Cd6S3Se2Te (Cm), uniaxially strained by -1% along [100] by DFT (LDA) (remark: doubtful: the gap is so narrow that the bands may be inverted) => CBM effective mass 0.06 m_e
Al4Te2SeS (Pm) by PBE+D3(BJ) => average distance from the Al site to its 4 nearest neighbors 2.537 angstrom
Sc4InAl2GaN8 (P2/m), uniaxially strained by -1% along [010] by r2SCAN+rVV10 => CBM effective mass 0.31 m_e
AlBNAs (Pmm2), in the unit cell of GaBNAs by DFT-PBEsol => density of states N(E) averaged over approximately EF ± 0.2 eV 0.305 states/eV per atom, average vF 5.890 10⁵ m/s
CrCo2BSi (Cmcm) by DFT-PBE => net magnetic moment μ 0.00 μB per atom
Co3NiSi8 (C2/m), biaxially strained by -0.5% in the (001) plane by SevenNet-0 (machine-learned potential) => mean atomic volume 13.0 Å³ per atom
ScNbO4 (P-4m2), at 3 GPa by PBE0 => calculated minimum vertical band gap 4.275 eV [experiment: ScNbO4 (P2/c): optical gap 4.8 eV (from a fit with excitons, not a Tauc plot, at room temperature, by diffuse reflectance, on a powder)]
Hf3ZrO8 (P-42m) by DFT-PBEsol => calculated minimum vertical band gap 4.426 eV
TaNi3Cu3Ga (Pmmm), uniaxially strained by -2.4% along [100] by AM05 => density of states N(E) averaged over approximately EF ± 0.2 eV 1.042 states/eV per atom
W2Mo (P-3m1), biaxially strained by +1.5% in the (0001) plane by DFT-PBE => mean atomic volume 16.2 Å³ per atom
La2CrO6 (I-42m), -1.5% biaxial strain in the (001) plane by PET-OMat-S (machine-learned potential) => mean atomic volume 15.8 Å³ per atom [experiment: unstrained La2CrO6 (C2/c): volume 14.26 Å³/atom (diffraction)]
La3FeAl2O9 (Cmmm), biaxially strained by +3% in the (001) plane by rev-vdW-DF2 => density of states N(E) averaged over approximately EF ± 0.4 eV 0.183 states/eV per atom, spin polarization near EF -35.43 %, largest atomic spin magnetic moment 3.105 Bohr magnetons
Ge2SiC (P-4m2), +2% biaxial strain in the (100) plane by DFT-PBEsol => density of states N(E) averaged over approximately EF ± 0.2 eV 0.108 states/eV per atom, strain energy Es 9.222 meV atom⁻¹, mean in-plane stress (negative in compression) 4.433 GPa
Li4C2PN3 (Amm2), uniaxially strained by +1.2% along [001] by RPBE => calculated electronic band gap 2.52 eV
Na2AuAlCl6 (P4/mmm) by DFT-PBE (remark: doubtful) => density of states N(E) averaged over approximately EF ± 0.2 eV 0.061 states/eV per atom
GeSi3O8 (Cmmm), (001) in-plane biaxial strain of +2.4%, no out-of-plane cell relaxation by DFT-PBEsol => mean NN distance 1.790 angstrom, distance from oxygen to the closest atom in its first coordination shell 1.773 angstrom, longest center-to-vertex distance in the O coordination polyhedron 1.956 angstrom
WMoPt3Al7 (P312) by DFT-PBE => density of states N(E) averaged over approximately EF ± 0.4 eV 0.443 states/eV per atom
GaAlSb2 (P3m1) by DFT-PBEsol => cell parameter a 4.330 angstrom, cell length c 7.135 angstrom, crystallographic density Dx 4.877 g/cc, mean NN distance 2.656 angstrom
InAuSb2 (P3m1) by DFT-PBEsol => mean atomic volume 31.0 Å³ per atom
GaSnN2 (R-3m), external pressure of 7.5 GPa by DFT-PBE => calculated electronic band gap 0.00 eV
Lu2Mn6Rh3C6 (P6/mmm) by DFT-PBE => largest atomic spin magnetic moment 1.500 Bohr magnetons
GeS, atomically thin sheet, in the unit cell of GeSe by r2SCAN+rVV10 (remark: doubtful) => CBM effective mass 0.25 m_e
HfSi6C4Ge3 (R3m) by LAK (remark: doubtful: it includes the strain energy of another functional's geometry) => formation energy 0.20 eV per atom
NbMoN2 (P-3m1) by PET-OMat-S (machine-learned potential) => formation energy -0.71 eV per atom
Sb (Pm-3m) by MS2 => density of states N(E) averaged over approximately EF ± 0.2 eV 0.471 states/eV per atom, average vF 16.03 10⁵ m/s
K4ZnCSe (R3m), (0001) in-plane biaxial strain of -3%, no out-of-plane cell relaxation by DFT-PBE (remark: doubtful) => density of states N(E) averaged over approximately EF ± 0.2 eV 0.064 states/eV per atom
RuAl2 (P-3m1) by DFT-PBEsol (remark: doubtful: differences from other cells or methods may come from unequal k-meshes, smearings or other settings; without LO-TO splitting) => highest optical phonon frequency at Γ 350 cm⁻¹
Sn2GeSiO8 (Cmmm), uniaxially strained by -1.2% along [001] by MACE-MPA-0 (machine-learned potential) => mean atomic volume 10.6 Å³ per atom
MgZnSn2O6 (R3) by DFT-PBEsol => softest optical mode frequency at q = 0 (negative if unstable) 124.3 cm⁻¹
Cd4SeTe3 (R-3m) by DFT-PBE => mean atomic volume 27.5 Å³ per atom
SnC (R3m), biaxially strained by +1.5% in the (0001) plane by PET-MAD-S 1.6+D3(BJ) (machine-learned potential) => strain energy Es 7.179 meV atom⁻¹, mean in-plane stress (negative in compression) 4.715 GPa
L12 PtAu3 by rev-vdW-DF2 (remark: doubtful) => density of states N(E) averaged over approximately EF ± 0.2 eV 0.427 states/eV per atom